Computed values

K2NaIrF6 [Fm-3m] was studied in PET-MAD-S 1.6 (machine-learned potential), where its average volume per atom equals 14.7 Å³/atom.
Within SG4, Nb8Ni3Ru [C2/m] is found to have a density of electronic states g(E) within roughly 0.4 eV on either side of the Fermi level of 0.979 states/eV per atom.
Within PET-OMAD-S (machine-learned potential), As5Ga6N [#157] is found to have a polycrystalline shear modulus in the Voigt-Reuss-Hill approximation of 40.62 GPa, a Hill Young's modulus EH of 103.3 GPa, a maximum zone-centre vibrational frequency of the computational cell of 521.8 1/cm, a formation energy referenced to the P63mc phases of GaN and GaAs of 76.43 meV per atom, a νH of 0.272 and a HV (empirical estimate) of 6.134 GPa.
Al2InSb3 [#44] was studied in DFT-HSE06, where its computed band-gap energy equals 1.55 eV.
Cl2INZn3 [#6] was studied in DFT-r2SCAN, where its density equals 4.359 g/cm³, its mean nearest-neighbour distance equals 2.152 Å, its unit cell dimension a equals 6.158 Å, its cell parameter along the b axis equals 3.648 Å, its lattice parameter c equals 6.921 Å and its angle between the a and c axes of the conventional cell equals 91.52 degrees.
Within rev-vdW-DF2, NbTa2V [#225] is found to have an average volume per atom of 16.8 Å³/atom.
Within DFT-HSE06, Al3MnRh2 [#123] (with the lattice vectors of MnCo2Al3) is found to have a density of electronic states g(E) within roughly 0.2 eV on either side of the Fermi level of 0.201 states/eV per atom, a spin polarisation in the vicinity of the Fermi level of -24.81 % and a maximum atom-resolved spin moment of 3.523 Bohr magnetons.
BaAl2O4 [I41/a] was studied in EV93, where its orientationally averaged electronic relative permittivity εr,∞ equals 3.670, its n_avg (long-wavelength limit, mean over directions) equals 1.916 and its birefringence (ne − no) equals -0.024. In experiments on BaAl2O4 (P63), the refractive index is 1.683 (at 589 nm).
AsB5N4 [#82] was studied in DFT-PBEsol (remark: without LO-TO splitting), where its highest phonon wavenumber at q = 0 (without LO–TO splitting) equals 1010 1/cm.
Within PET-OMat-S (machine-learned potential), GaN7Sc6 [#148] is found to have an average volume per atom of 11.3 Å³/atom.
Within WC, NbIrCuPt [Pmmm] is found to have a density of electronic states g(E) within roughly 0.2 eV on either side of the Fermi level of 0.898 states/eV per atom and a mean carrier speed at the Fermi energy of 3.229 10⁵ m/s.
W2SnS3Se3 [Cm] (+0.8% biaxial strain in the (001) plane) was studied in HSE06+D3(BJ), where its computed band-gap energy equals 0.88 eV.
Within DFT (LDA), delafossite CuO2Sc [#166] is found to have an E_f of -2.64 eV per atom.
Within DFT-r2SCAN, Al3CoTi2 [#166] (pressurized to 4 GPa) is found to have a relative change in volume ΔV/V0 of -2.617 %.
Within DFT-r2SCAN, TaTi2W5 [#12] (ε_biax = +3% in the (001) plane) is found to have an average volume per atom of 16.6 Å³/atom.
AsSe2Tl [#160] (with the lattice vectors of TlAsTe2) was studied in DFT (LDA) (remark: without LO-TO splitting), where its highest phonon wavenumber at q = 0 (without LO–TO splitting) equals 184 1/cm.
Cr10CuMn [#12] was studied in SevenNet-l3i5 (machine-learned potential), where its polycrystalline shear modulus in the Voigt-Reuss-Hill approximation equals 63.20 GPa, its Hill Young's modulus EH equals 172.1 GPa, its maximum zone-centre vibrational frequency of the computational cell equals 337.8 1/cm, its formation energy referenced to the Cmmm phases of Cr5Cu and Cr5Mn equals 8.606 meV per atom, its νH equals 0.361 and its aggregate compressional wave velocity VP equals 6.166 km/s.
Within MS2, In2IrLi [#225] is found to have an average volume per atom of 16.7 Å³/atom. When In2IrLi (Fm-3m) is measured, the volume is 16.88 Å³/atom (diffraction).
Within HISS, ScPb [Cmcm] is found to have a lowest q = 0 optical phonon frequency ν_opt (minus sign if imaginary) of 35.36 1/cm.
Br2K [#12] was studied in DFT-HSE06, where its lowest q = 0 optical phonon frequency ν_opt (minus sign if imaginary) equals 28.69 1/cm.
CaPtNiSi2 [I-4m2] was studied in DFT-PBEsol, where its bulk modulus K equals 123 GPa.
hexagonal barium bromide [#189] was studied in TM, where its computed band-gap energy equals 3.82 eV.
Within r²SCAN+D3(BJ), Hf2SSe5Sn [#156] (ε_[11-20] = +0.8%, uniaxial) is found to have a lowest q = 0 optical phonon frequency ν_opt (minus sign if imaginary) of 17.30 1/cm.
Within r²SCAN+rVV10, Ga2STe [#160] (pressurized to 1 GPa) is found to have an average volume per atom of 25.1 Å³/atom.